| Crystal | Space group | Case | Theory | Result | lab value |
|---|---|---|---|---|---|
| Sc6WO12 (scandium tungsten oxide) | R-3 | +3.6% shear strain between [1-100] and [0001] | hybrid DFT (HSE06) | computed direct gap Eg,dir 4.896 eV; E(ε) − E(0) 4.698 meV atom⁻¹; τ_shear 3.704 GPa | - |
| NaLiTe | P4/nmm | - | hybrid DFT (HSE06) | computed direct gap Eg,dir 3.054 eV | - |
| CuAgB2S2Se2 | C2 | -0.8% biaxial strain in the (010) plane | HLE17 | computed direct gap Eg,dir 2.727 eV | - |
| PbSbNO2 | Ima2 | - | hybrid DFT (HSE06) | computed direct gap Eg,dir 1.423 eV; harmonic mean of the directional hole effective masses 0.739 m_0 | - |
| ordered Hg0.8Zn0.2S0.2Se0.8 | R3m | on the lattice of Cd4ZnSSe4 | hybrid DFT (HSE06) | computed direct gap Eg,dir 0.189 eV | - |
| Ga2Te5 (gallium telluride) | I4/m | -1.2% uniaxial strain along [001] | DD-r²SCANH+SOC | computed direct gap Eg,dir 1.652 eV | Ga2Te5 (I4/m): smallest direct gap 1.36 eV (film, optical absorption corrected for scattering) |
| KCdP | P63/mmc | - | r²SCAN50 | computed direct gap Eg,dir 3.276 eV | - |
| LuSc3O6 (lutetium scandium oxide) | R3 | on the lattice of LaSc3O6 | DFT (PBEsol) | computed direct gap Eg,dir 4.164 eV | - |
| La2Se3 | P-3m1 | - | DSH | computed direct gap Eg,dir 2.889 eV | La2Se3 (I-43d): band gap 2.3 eV |
| ordered Ga0.5Al0.5As0.5Sb0.5 | P3m1 | - | TPSSh | computed direct gap Eg,dir 0.945 eV | - |
| ε-InSe | P-6m2 | - | DFT (r2SCAN) | computed direct gap Eg,dir 0.870 eV | band gap 1.31 eV (4 K, near-band-edge photoluminescence peak) |
| ordered ZnS0.25Se0.75 | P-43m | - | DFT (PBEsol) | computed direct gap Eg,dir 1.388 eV | - |
| intermetallic TiAuGa | F-43m | - | HSEsol | computed direct gap Eg,dir 1.353 eV | - |
| ordered SrGe0.5Si0.5N2 | I-4 | - | BLYP+D3(BJ) | computed direct gap Eg,dir 3.745 eV | - |
| Cd2Be3S3Se2 | Imm2 | - | HSEsol | computed direct gap Eg,dir 2.766 eV | - |
| CdAsP | I2_12_12_1 | - | LAK | computed direct gap Eg,dir 1.625 eV | - |
| ordered Al0.25In0.75P0.5As0.25Sb0.25 | P1 | -1% uniaxial strain along [010] | DFT (LDA) | computed direct gap Eg,dir 0.332 eV | - |
| BeMg4S5 (beryllium magnesium sulfide) | I-4m2 | - | hybrid DFT (HSE06) | computed direct gap Eg,dir 4.565 eV | - |
| alpha-As2Te3 | - | -2% biaxial strain in the (001) plane | DD-r²SCANH | computed direct gap Eg,dir 0.727 eV | unstrained As2Te3 (C2/m): band gap 1.0 eV (298 K) |
| MgZnS2 | P3m1 | +3% uniaxial strain along [1-100], other dimensions held | hybrid DFT (HSE06) | computed direct gap Eg,dir 3.468 eV | - |
| RbLi2BN2 | I4/mmm | on the lattice of KLi2BN2 | optB88-vdW | computed direct gap Eg,dir 3.951 eV | - |
| ordered In0.25Ga0.75P0.5As0.5 | R3m | - | hybrid DFT (HSE06) | computed direct gap Eg,dir 0.966 eV | - |
| ordered In0.375Ga0.625P0.25As0.75 | R3m | -0.8% biaxial strain in the (0001) plane | CAM-B3LYP | computed direct gap Eg,dir 2.986 eV; E(ε) − E(0) 1.603 meV atom⁻¹; half-trace of the in-plane stress tensor (compression negative) -1.348 GPa | - |
| ordered In0.5Al0.5P0.25As0.75 | P3m1 | +2.4% biaxial strain in the (10-10) plane | GLLB-SC | computed direct gap Eg,dir 1.055 eV | - |
| Cs2LiAlCl6 (cesium lithium aluminum chloride) | P-3m1 | - | r²SCAN+SOC | computed direct gap Eg,dir 5.496 eV | - |
| intermetallic LiTaPtHg | F-43m | on the lattice of LiTaPtZn | HSE12s | computed direct gap Eg,dir 1.860 eV | - |
| ordered GaTe0.5S0.5 | P6_3mc | at 3 GPa | DD-r²SCANH | computed direct gap Eg,dir 1.590 eV | - |
| GeSi2 | P-3m1 | +0.5% biaxial strain in the (0001) plane | AK13 | computed direct gap Eg,dir 1.851 eV | - |
| ordered AlP0.8As0.2 | I-4m2 | -3.6% uniaxial strain along [100] | MS-B86bl | computed direct gap Eg,dir 1.696 eV | - |
| chalcopyrite CuBS2 | - | - | DFT (PBEsol) | computed direct gap Eg,dir 1.617 eV | optical gap 3.61 eV (at an unstated temperature, by diffuse reflectance, on a powder) |
| ordered Al1.5In0.5S3 | R3 | on the lattice of Sc3InS6 | GW (G0W0@HSE06) | computed direct gap Eg,dir 2.304 eV | - |
| SbTeS2 | P1 | on the lattice of AsTeS2 | HSE06+D3(BJ) | computed direct gap Eg,dir 1.040 eV | - |